TcIrFe₂O₈ in P1̄
functional: r²SCAN
V/N: 10.4 Å^3/atom

CrMn₂Te₃ in P6₃/mcm
functional: r2SCAN+rVV10
V/N: 23.7 Å^3/atom

CsAuBrCl2 in I4/mmm
functional: r²SCAN
V/N: 32.3 Å^3/atom

Na2Ti2Sb2O in I4/mmm
functional: r²SCAN
V/N: 20.5 Å^3/atom
measured: volume = 20.40 Å³/atom (diffraction)

BiLaOSe₂ in P2₁/m
functional: r2SCAN+D4
V/N: 25.1 Å^3/atom

ZnNi₂CoGe in R3m
functional: r²SCAN
V/N: 11.7 Å^3/atom

Cd₂AgCsP₂ in C2/m
functional: r2SCAN+rVV10
V/N: 25.8 Å^3/atom

melilite-type MgSr₂Ge₂O₇
functional: r2SCANh
V/N: 14.7 Å^3/atom